formula  symmetry  method  volume [Å³/atom]  measured
NaLi₂AlF₆  #146  r²SCAN  10.1  -
Ag₄SiO₄  #119  r²SCAN  19.2  Ag4SiO4 (P42/n): volume 14.75 Å³/atom (diffraction)
CsPbF3  P213  r²SCAN  23.3  CsPbF3 (Pm-3m): volume 22.12 Å³/atom (diffraction)
Mn(OH)Br  #156  r2SCAN+rVV10  14.5  -
SnB₆O₄N₄  #1  r²SCAN  10.8  -
ordered BeSe₀.₅S₀.₅  #122  HSE  15.6  -
CsAuI₄  #14  r2SCAN+rVV10  42.7  -
K₂NaAlAs₂  #72  r²SCAN  27.1  -
Mn₄O₃(AsO₄)₂  #2  r2SCAN+U+rVV10  11.2  -
MnPd₂F₆  #162  HSE  13.5  -
Ba₃MnFe₂O₉  #164  r²SCAN  12.8  -
PSI3  Pnma  r2SCAN+D4  39.3  -
La₂Mn₂O₅  #46  r2SCAN+U  14.5  -
PbCdO₂  #152  r2SCAN+rVV10  17.3  -
K2CoF6  Fm-3m  r2SCAN+U  15.1  -
CsCeNb₂O₇  #123  r²SCAN  15.6  -